First-principles data

crystal  symmetry  case  method  compression modulus [GPa]  experimental value
BaYNaSe3  Cmcm  -  MACE-MPA-0 (machine-learned potential)  38  -
B4NP2As  P3m1  -  PET-MAD-S 1.6 (machine-learned potential)  170  -
SrPb2Te3  P-3m1  -  hybrid DFT (HSE06)  39  -
MgZn2Te3  Imm2  -  DFT (PBEsol)  45  -
MnFe14Al  Cmmm  -  MACE-MPA-0 (machine-learned potential)  171  -
ReFe2Al  F-43m  constrained to the MnFe2Al lattice  SevenNet-0 (machine-learned potential)  228  -
Hf2MoPb  P4/mmm  -  DFT (PBEsol)  128  -
ScYAsSb  R3m  -  hybrid DFT (HSE06)  76  -
TaCu5  P-62m  -  EAM (force field)  134  -
ScMn2Al4  I4/mmm  constrained to the ScMn2Ga4 lattice  DFT (r2SCAN)  88  -
Ru4Ni5  I4/mmm  -  MACE-MPA-0 (machine-learned potential)  227  -
RbAgC2  P4_2/mmc  -  DFT (r2SCAN)  26  -
MgZn6Se5Te2  R3m  -  PET-OMAD-S (machine-learned potential)  54  -
In3Ga2As2Sb3  R3m  -  SevenNet-l3i5 (machine-learned potential)  40  -
WPt4Ni3  I4/mmm  -  PET-OMat-S (machine-learned potential)  230  -
monoclinic calcium dicarbide-II  -  -  DFT (r2SCAN)  56  CaC2 (CaC2-I, tetragonal, I4/mmm): bulk modulus 62 GPa (powder, in situ high-pressure XRD)
ZrNbIr10  C2/m  -  DFT (PBEsol)  335  -
sodium tellurate(VI)  I4/mmm  -  SevenNet-0 (machine-learned potential)  81  -
Zr2TiPd2Si3  Cmc2_1  -  MACE-MPA-0 (machine-learned potential)  146  -
RaNiCl6  R-3m  constrained to the RaPdCl6 lattice  DFT (PBEsol)  16  -
CsNa2P  R-3m  on the lattice of CsNa2As  PET-OMat-S (machine-learned potential)  10  -
Li6AsP  P-6m2  -  DFT (PBEsol)  38  -
Co2PtNi  Pmmm  -  DFT (PBEsol)  243  -
AuCu2AsSe4  P-42m  -  PET-OMAD-S (machine-learned potential)  56  -